Computed values

YIn3N4 (Pm-3m, #221) | SevenNet-0+D3(BJ) (machine-learned potential) | volume 13.3 Å³/atom
Be2NiCo (Fm-3m, #225) | MACE-MPA-0 (machine-learned potential) | volume 8.8 Å³/atom
In3Na5O4 (Pmm2, #25), -1% uniaxial strain along [010] | DFT-PBE | volume 18.7 Å³/atom
W3Mn (R-3m, #166) | DFT-PBE | volume 15.0 Å³/atom
zinc-blende tin monocarbide | DFT-PBEsol | volume 16.0 Å³/atom
PtAuIn4 (R-3m, #166), +1.5% biaxial strain in the (0001) plane | DFT-PBE | volume 24.1 Å³/atom
10H-ZnS (P63mc), +1.6% biaxial strain in the (0001) plane | MACE-MPA-0 (machine-learned potential) | volume 20.7 Å³/atom [experiment: unstrained ZnS (10-layer polytype, P63mc): volume 19.76 Å³/atom (diffraction)]
MgCd2Cu3O6 (P3m1, #156) | DFT-PBE | volume 13.1 Å³/atom
ordered Ba0.5Sr0.5TaO3 (P4/mmm, #123), +1.6% uniaxial strain along [100] | DFT-PBEsol | volume 13.4 Å³/atom
AgLuS2 (R-3m, #166) | PET-MAD-S 1.6 (machine-learned potential) | volume 20.7 Å³/atom
AuCu3-type LaPd3 | PET-OMat-S (machine-learned potential) | volume 18.9 Å³/atom [experiment: volume 18.89 Å³/atom (diffraction)]
Ta2NbN3 (P-6m2, #187), -1.6% uniaxial strain along [1-100] | DFT-PBE | volume 10.8 Å³/atom